DFT-HSE06 predicts that monoclinic S3 Ti2 (space group #12) (using the Sc2S3 cell parameters) has a largest atomic spin magnetic moment of 0.961 μ_B.
r2SCAN+rVV10 gives trigonal Ca1 F6 In1 V1 (space group #149) (-2.25% strain along the [0001] axis, no transverse cell relaxation) a largest atomic spin magnetic moment of 1.644 μ_B.
r2SCAN+rVV10 predicts that rhombohedral Mo1 O6 Ta1 V2 (space group #146) (pressure: 2.5 GPa) (remark: doubtful) has a largest atomic spin magnetic moment of 2.053 μ_B.
LDA+U predicts that tetragonal Er1 Na1 O2 (space group #141) has a largest atomic spin magnetic moment of 2.943 μ_B.
DFT-PBEsol gives rhombohedral Ba3 Ni1 O4 (space group #167) a largest atomic spin magnetic moment of 1.231 μ_B.
PBEsol+SOC gives orthorhombic Cr1 O4 W1 (space group #71) a largest atomic spin magnetic moment of 2.550 μ_B and a largest absolute orbital contribution to an atom's magnetic moment of 0.052 μ_B.
PBEsol+U predicts that tetragonal Fe1 I4 Li1 (space group #82) has a largest atomic spin magnetic moment of 3.821 μ_B.
PBEsol+SOC gives FrRuCl2F4 (space group P-1) (remark: not the ground state) a largest atomic spin magnetic moment of 1.974 μ_B and a largest absolute orbital contribution to an atom's magnetic moment of 0.019 μ_B.
SOGGA predicts that tetragonal Dy1 O8 V2 Y1 (space group #119) has a largest atomic spin magnetic moment of 4.853 μ_B and a mixing energy relative to YVO4 and DyVO4 in the I41/amd structure of -0.914 meV atom⁻¹.
PBEsol+U+SOC gives FeCuC5N6O (space group I4mm) a largest atomic spin magnetic moment of 0.716 μ_B and a largest absolute orbital contribution to an atom's magnetic moment of 0.132 μ_B.
DFT-HSE06 gives magnetite (Fe3O4) (space group Fd-3m) (remark: doubtful: the run may have ended in a false, metastable or unconverged electronic or spin state) a largest atomic spin magnetic moment of 4.016 μ_B. Measurements on it find an ordered moment of 3.6 μB (single crystal, for Fe, 298 K, B (octahedral) site, possibly 1.2% Ti, room temperature uncertain).
r2SCAN+rVV10 gives monoclinic Ni1 O4 W1 (space group #13) (+2% equibiaxial strain in (001), other strain components zero) (remark: not the ground state) a largest atomic spin magnetic moment of 1.690 μ_B, an elastic strain energy of 9.981 meV atom⁻¹ and an average in-plane stress (tensile positive) of 7.237 GPa. When unstrained Ni1 O4 W1 (P2/c) is measured, the ordered moment is 2.25 μB (single crystal, for Ni, single-crystal neutron diffraction).
DFT-PBEsol predicts that Ba2RuInO6 (space group Fm-3m) (+1.5% biaxial strain in the (111) plane) (remark: not the ground state) has a largest atomic spin magnetic moment of 1.624 μ_B, an elastic strain energy of 5.077 meV atom⁻¹ and an average in-plane stress (tensile positive) of 3.906 GPa.
DFT (LDA) gives MnHg3Se4 (space group P-42m) a largest atomic spin magnetic moment of 3.999 μ_B.
mBEEF gives rhombohedral Mn1 O3 Pb1 (space group #148) a largest atomic spin magnetic moment of 2.752 μ_B.
HISS gives rhombohedral Cr1 F6 Zn1 (space group #148) (-1.2% uniaxial deformation along [0001]) a largest atomic spin magnetic moment of 1.729 μ_B, an elastic strain energy of 0.384 meV atom⁻¹ and a tension-positive uniaxial stress of -0.779 GPa.
DD-r2SCANH predicts that monoclinic Gd2 O7 Si2 (space group #12) (pressure: 5 GPa) has a largest atomic spin magnetic moment of 6.946 μ_B.
DFT (LDA) gives trigonal As6 C6 Mn2 Ru1 (space group #162) a largest atomic spin magnetic moment of 3.963 μ_B.
HISS predicts that monoclinic Ca1 Fe1 O1 S1 (space group #4) has a largest atomic spin magnetic moment of 3.367 μ_B.
DFT (LDA) predicts that tetragonal Mn1 Na1 Sb1 (space group #129) (-1% uniaxial deformation along [100]) has a largest atomic spin magnetic moment of 4.486 μ_B. When unstrained Mn1 Na1 Sb1 (PbFCl type, P4/nmm) is measured, the ordered moment is 4.08 μB (for Mn, extrapolated to 0 K).
HSE12s gives 1T-VTe2 (space group P-3m1) (-4.5% biaxial strain in the (0001) plane, other dimensions held) a largest atomic spin magnetic moment of 1.923 μ_B.
DFT-HSE06 gives tetragonal Mn1 O6 Sr2 Te1 (space group #87) (remark: not the ground state) a largest atomic spin magnetic moment of 4.402 μ_B.
OFR2 gives orthorhombic Cu2 Fe1 Se4 Si1 (space group #42) a largest atomic spin magnetic moment of 3.123 μ_B.
DFT-HSE06 predicts that tetragonal Ir1 Ni1 Sn1 Ti1 (space group #119) (using the TiIrRhSn cell parameters) has a largest atomic spin magnetic moment of 0.799 μ_B.